{"formula": "AlTiPt6", "sg": "P4/mmm, no. 123", "xc": "GGA-PBEsol", "remark": "without LO-TO splitting", "highest zone-center phonon [cm⁻¹]": 275}
{"formula": "MgGeTe2", "sg": "R-3m, no. 166", "xc": "optB88-vdW", "remark": "without LO-TO splitting", "highest zone-center phonon [cm⁻¹]": 215}
{"formula": "CaOCl", "sg": "C2/m", "xc": "r²SCAN", "remark": "without LO-TO splitting", "highest zone-center phonon [cm⁻¹]": 842}
{"formula": "anti-CdI2-type ditantalum carbide", "experiment": "volume = 13.77 Å³/atom (293 K, diffraction)", "xc": "GGA-PBEsol", "volume [Å³ per atom]": 14}
{"formula": "Ba2LaTaO6", "sg": "C2/m, no. 12", "xc": "SevenNet-0 (machine-learned potential)", "volume [Å³ per atom]": 17}
{"formula": "RhPt4Al5", "sg": "P4/m, no. 83", "xc": "GGA-PBEsol", "lowest optical phonon at the zone centre (negative if imaginary) [cm⁻¹]": 33.74}
{"formula": "ScAuGe", "sg": "F-43m", "case": "-0.8% uniaxial strain along [111]", "xc": "r²SCAN", "lattice constant a [Å]": 6.231, "density [g/cm³]": 8.638, "mean distance to the nearest neighbour [Å]": 2.686, "shortest distance from Sc to its first shell of neighbours [Å]": 2.693, "longest distance from Sc to its first shell of neighbours [Å]": 2.700, "mean transverse strain [%]": 0.211}
{"formula": "ordered CdSe0.5Te0.5", "sg": "P3m1, no. 156", "xc": "HSE", "remark": "doubtful: it includes the strain energy of another functional's geometry", "formation energy [eV per atom]": -0.7}
{"formula": "ordered Cs0.5K1.5AgSb", "sg": "Pm, no. 6", "xc": "Hartree-Fock", "transverse speed of sound in a polycrystal [km/s]": 1.342, "elastic Debye temperature [K]": 127.4}
{"formula": "lithium triniobate", "sg": "C2/c, no. 15", "experiment": "LiNb3O8 (P21/c): band gap = 3.76 eV (powder, diffuse reflectance)", "xc": "HISS", "calculated band gap [eV]": 5.3}
{"formula": "MgHg3SeTe3", "sg": "R3m", "xc": "GGA-PBEsol", "remark": "without LO-TO splitting", "highest zone-center phonon [cm⁻¹]": 254}
{"formula": "CaRh3SiGe", "sg": "P-6m2, no. 187", "xc": "MS-PBEl", "formation energy [eV per atom]": -0.8}
{"formula": "SNF", "sg": "P-421c", "case": "at 1 GPa", "xc": "r²SCAN+D3(BJ)", "lowest optical phonon at the zone centre (negative if imaginary) [cm⁻¹]": 60.29}
{"formula": "stannite Cu2CdSiTe4", "sg": "I-42m", "case": "+1% biaxial strain in the (001) plane", "xc": "evGW@r²SCAN", "calculated smallest direct gap [eV]": 1.095}
{"formula": "GaSb3Se4Te2", "sg": "R3m", "case": "+0.8% biaxial strain in the (0001) plane", "xc": "r²SCAN+rVV10", "remark": "without LO-TO splitting", "highest zone-center phonon [cm⁻¹]": 201}
{"formula": "ordered GaSe0.5S0.5", "sg": "P3m1, no. 156", "case": "under uniaxial strain of +1.5% in the [1-100] direction", "xc": "r²SCANh", "calculated band gap [eV]": 2.1}
{"formula": "NiAs-type PtSn", "sg": "P63/mmc, no. 194", "experiment": "volume = 19.91 Å³/atom (diffraction)", "xc": "HSEsol+SOC", "volume [Å³ per atom]": 20}
{"formula": "Ca3Tl3SeS2Cl3", "sg": "Cm, no. 8", "case": "under uniaxial strain of +2% in the [100] direction", "xc": "r²SCAN+rVV10", "volume [Å³ per atom]": 28}
{"formula": "HgCdTe2", "sg": "Pmc21", "xc": "PET-OMat-S (machine-learned potential)", "formation energy [eV per atom]": -0.3}
{"formula": "Ti2CuAl3", "sg": "R-3m, no. 166", "case": "+0.75% (11-20) biaxial strain", "xc": "r²SCAN", "lowest optical phonon at the zone centre (negative if imaginary) [cm⁻¹]": 122.5}
{"formula": "Sr3Sc2O5S", "sg": "P4/mmm, no. 123", "xc": "N12", "formation energy [eV per atom]": -2.9}
{"formula": "ordered MgTe0.5Se0.5", "sg": "P4/nmm, no. 129", "case": "periodic 4/4 multilayer", "xc": "GGA-PBEsol", "formation energy [eV per atom]": -1.0}
{"formula": "TiW2O8", "sg": "P-3m1", "xc": "N12", "hole mass (harmonic mean over directions) [m_e]": 4.010}
{"formula": "TiMnAu4", "sg": "C2/m, no. 12", "xc": "HSE", "lowest optical phonon at the zone centre (negative if imaginary) [cm⁻¹]": 65.84}